Calculated properties

Crystal	Space group	System	Functional	Remark	Result	measured
InGaAl2S6	Pm	-	DFT (PBEsol)	-	density 3.135 g/cm³; mean distance to the nearest neighbour 2.266 Å; lattice constant a 5.817 Å; lattice constant b 3.668 Å; lattice constant c 10.70 Å; β of the conventional cell 90.26 °	-
vacancy-ordered double perovskite Cs2PtBr6	Fm-3m	(110) surface, 11.7 Å film	r2SCAN meta-GGA	-	calculated smallest direct gap 1.584 eV	bulk Cs2PtBr6 (Fm-3m): optical gap = 1.88 eV (powder)
KHgAs	P6₃/mmc	(112̄0)-oriented surface, d_slab = 4.5 Å	r2SCAN meta-GGA	-	mean distance to the nearest neighbour 2.749 Å; distance between the film's outermost nuclei 4.154 Å; shortest distance between two atoms 2.496 Å	-
TiNbAl₆	C2/m	substitutional Ga on the Al site (next to 8 Al, 1 Nb and 3 Ti), substitution level 1/18	r2SCAN meta-GGA	-	substitution energy 0.08 eV	-
MgZnSSe	P3m1	(112̄0)-oriented surface, d_slab = 8.1 Å	PBE+U	-	ionization energy 6.19 eV	-
CdH2O2	P-3m1	sheet, 1 layer	DFT-LDA	doubtful	hole mass (harmonic mean over directions) 1.155 m_e	-
Hf₃Ge₂	P4/mbm	(100)-oriented surface, d_slab = 3.5 Å	PET-OMat-S (machine-learned potential)	-	surface energy 2.08 J/m2	-
In2TeSe	R3m	neutral Se-on-Te antisite, 28-atom cell	r2SCAN+D3(BJ)	-	mean outward shift of the defect site's first shell of neighbours -0.062 Å; largest shift of a host atom 0.078 Å	-
rock-salt CdO	-	(001)-oriented surface, d_slab = 11.9 Å	DFT (PBEsol)	doubtful: it includes the strain energy of another functional's geometry	surface energy 0.75 J/m2	CdO (Fm-3m): mean surface energy = 0.5 J/m² (rough surface enthalpy from heat of dissolution of powder, heat of solution calorimetry)
PdCoO₂ delafossite	-	(112̄0)-oriented surface, d_slab = 7.2 Å	DFT (PBE)	-	mean distance to the nearest neighbour 1.902 Å; distance between the film's outermost nuclei 5.684 Å; shortest distance between two atoms 1.849 Å	-
Cs₂CrS₂	Ibam	substitutional Br on the S site, with 25% bromine	rSCAN	doubtful	density of states within about 0.4 eV of the Fermi level 0.195 states/eV per atom; spin polarisation near the Fermi level 99.97 %	-
ZrSeTe	P3m1	two-dimensional (2D) nanosheet, 3L	PBE+D3(BJ)	-	density of states within about 0.2 eV of the Fermi level 0.252 states/eV per atom	-
InGa3S6	R3	neutral In-on-Ga antisite (site 3 of 3), 30-atom cell	r2SCAN meta-GGA	-	calculated widest gap near the Fermi level 1.059 eV; calculated gap between filled and empty levels 1.059 eV	-
wurtzite SiGe	P63mc	-	r2SCAN+rVV10	-	calculated widest gap near the Fermi level 0.608 eV; calculated gap between filled and empty levels 0.608 eV	Si0.5Ge0.5 (alloy, amorphous): optical gap = 1.43 eV (film, hydrogenated a-Si,Ge:H, about 50 at.% Ge, magnetron sputtered, Tauc plot)
TaWSe₄	C2/m	two-dimensional (2D) nanosheet, 1 layer thick	PBE+D3(BJ)	-	mean distance to the nearest neighbour 2.557 Å; height between the outermost atoms 3.409 Å; lattice constant a 3.369 Å; lattice constant b 5.841 Å	-
β-Si₃N₄	P6₃/m	(0001)-oriented surface, d_slab = 4.4 Å	DFT (PBEsol)	doubtful: it includes the strain energy of another functional's geometry	surface energy 3.04 J/m2	Si3N4 (phase not stated): mean surface energy = 1.8 J/m² (powder, clean, not oxidised)
Cd₅S₃Se₂	R3m	neutral vacant S site (site 1 of 3), vs. pure elements, 30 atoms/cell	MACE-MPA-0 (machine-learned potential)	-	defect formation energy 2.62 eV	-
Zr2TiSnN4Cl4	Fmm2	-	r2SCAN+rVV10	-	bulk modulus 44 GPa	-
ZrTiO₄	Pmma	(100)-oriented surface, d_slab = 9.7 Å	DFT (PBE)	-	ionization energy 6.51 eV	-
HfGe₂	Cmcm	(001)-oriented surface, d_slab = 9.3 Å	r2SCAN meta-GGA	-	calculated band gap 0.00 eV	bulk HfGe2 (Cmcm): band gap = 0 eV (a metal, no gap)
MgZn₂S₃	R3m	(112̄0)-oriented surface, d_slab = 5.8 Å	DFT (PBEsol)	-	mean distance to the nearest neighbour 2.288 Å; distance between the film's outermost nuclei 4.233 Å; shortest distance between two atoms 2.234 Å	-
tetragonal AgInSe₂	-	-	DFT (PBEsol)	doubtful: it includes the strain energy of another functional's geometry	energy of formation -0.35 eV/atom	formation enthalpy = -241.8 kJ/mol
diamond-cubic Ge	Fd3̄m	(111)-oriented surface, H-terminated 9.8 Å slab	DFT (PBEsol)	-	ionization energy 4.47 eV	-
V₂NbN₃	P6̄m2	-	DFT (PBE)	-	lattice constant a 2.826 Å; lattice constant c 8.182 Å	-
Ga₂AlPAs₂	Imm2	(010)-oriented surface, d_slab = 4.0 Å	DFT (PBE)	-	surface energy 0.51 J/m2	-
ScInO3	R3c	-	DFT (PBEsol)	-	lattice constant a 5.400 Å; lattice constant c 14.41 Å; density 5.689 g/cm³; mean distance to the nearest neighbour 2.072 Å; shortest distance between two atoms 2.059 Å	-
Bi₂Sb₂Se₃Te₃	Pm	-	PBE+rVV10L	-	calculated band gap 0.18 eV	-
TiSi	-	(010) slab, with a thickness of about 7 Å	AM05	-	work function 3.69 eV	-
NiAl3	R-3m	-	MACE-MPA-0 (machine-learned potential)	-	volume 14.5 Å³/atom	-
scheelite-type AgReO₄	-	-	SevenNet-l3i5 (machine-learned potential)	-	energy of formation -1.25 eV/atom	formation enthalpy = -736.4 kJ/mol, or -1.272 eV per atom
graphite (C)	P6₃/mmc	-	DFT-LDA	doubtful: the pseudopotential, basis or grid may have caused an error	volume 8.5 Å³/atom	volume = 8.82 Å³/atom (diffraction)
SiSe₂	I4̄2d	(110)-oriented surface, d_slab = 10.0 Å	DFT (PBE)	-	calculated smallest direct gap 1.950 eV	-